First-principles data

In$_3$GaAl$_2$As$_6$ in Pmm2, on the lattice of In3GaAl2Sb6 by mBEEF => calculated band gap 0.00 eV
Li$_3$H$_3$I$_2$ClBr$_3$ in Cm by DFT-PBEsol => calculated band gap 3.70 eV
NbZr$_2$Zn$_3$ in P4/mmm by DFT (LDA) => calculated band gap 0.00 eV
NaYS$_2$ in R3m by DD-RSH-CAM => calculated band gap 3.89 eV [expt.: NaYS2 (R-3m): band gap 4.01 eV (doped, band edge in photoluminescence excitation)]